Simulation summary

[HSE06@PBE] MgZn5Te6 (Pmm2, no. 25): computed bandgap = 2.28 eV
[GW (G0W0 from PBE)] wolframite-type ScTaO4: computed bandgap = 5.71 eV
[GW (G0W0 from PBE)] BeZnSe2 (P3m1, no. 156): computed bandgap = 3.31 eV
[PBEsol] ZB InP, +1.2% shear deformation between [110] and [001]: computed bandgap = 0.52 eV; vs experimental value: unstrained InP (F-43m): band gap 1.35 eV (300 K)
[HSE06] h-MgO (P63/mmc): computed bandgap = 4.83 eV; vs experimental value: MgO (rock-salt, Fm-3m): band gap 8.0 eV (approximate value)
[HSE06@PBE] MgZnO2 (Ima2, no. 46), +1.5% [010] uniaxial strain: computed bandgap = 3.55 eV; vs experimental value: MgZnO2 (alloy, P63mc): band gap 4.5 eV (film)
[HSE03] CdHg2Te3 (P3m1, no. 156): computed bandgap = 0.00 eV
[HSE06@PBE] Sr2CaMoO6 (Fm-3m), at 4.5 GPa: computed bandgap = 3.91 eV; vs experimental value: Sr2CaMoO6 (P21/c) at ambient pressure: band gap 2.7 eV (powder, diffuse reflectance)
[PBE0@PBE] hexagonal CdTe: computed bandgap = 2.20 eV; vs experimental value: CdTe (P63mc): band gap 1.47 eV (film, UV-Vis absorption)
[HSE06@PBE] LaH2F (P6/mmm, no. 191), -1% [11-20] uniaxial strain: computed bandgap = 3.20 eV
[HSE06@PBE] InGa5N6 (Cm, no. 8), +3% [001] uniaxial strain: computed bandgap = 2.13 eV
[PBE0] rock-salt SrTe (Fm-3m, no. 225), biaxially strained by -1.2% in the (111) plane: computed bandgap = 2.97 eV; vs experimental value: unstrained SrTe (Fm-3m): smallest direct gap 3.6 eV (optical spectroscopy)
[LDA] Nb3SnS8, two-dimensional structure: computed bandgap = 0.00 eV
[GW (G0W0 from PBE)] zinc-blende BP, biaxially strained by -4.5% in the (111) plane: computed bandgap = 1.30 eV; vs experimental value: unstrained BP (adamantine, F-43m): band gap 2.0 eV (300 K)
[r2SCAN+rVV10] SnGeSi5C5 (Cm, no. 8): computed bandgap = 0.00 eV
[PBE] HfZrO4 (Cmmm), +2% uniaxial strain along [100]: computed bandgap = 3.58 eV
[HSE06@PBE] Li2TaNbO6 (R-3), +3% shear strain between [11-20] and [1-100]: computed bandgap = 4.70 eV
[r2SCAN0] MgSnO2 (P21/m, no. 11), +0.5% [010] uniaxial strain: computed bandgap = 3.51 eV
[HSE06@PBE] SiC (P63mc): computed bandgap = 2.91 eV; vs experimental value: SiC (6-layer polytype, P63mc): band gap 3.02 eV (optical)
[GW (G0W0 from PBE)] hexagonal La2O3 (P-3m1), +1.5% uniaxial strain along [1-100]: computed bandgap = 5.29 eV; vs experimental value: unstrained La2O3 (P-3m1): band gap 5.5 eV
[HSE06] BiI (Pm-3m): computed bandgap = 0.00 eV; vs experimental value: BiI (C2/m): band gap 0.14 eV (ARPES on cleaved)
[PBE0@PBE] InGaO3 (P63/mmc, no. 194), biaxially strained by -1.6% in the (0001) plane: computed bandgap = 3.72 eV; vs experimental value: unstrained InGaO3 (β-Ga2O3 type, C2/m): band gap 3.3 eV (approximate)
[LDA+U] LiBiV4O12 (P-1, no. 2), P = 5 GPa: computed bandgap = 1.49 eV
[PBEsol] rutile GeO2 (P42/mnm): computed bandgap = 1.15 eV; vs experimental value: band gap 4.68 eV (rutile, 10 K, optical absorption)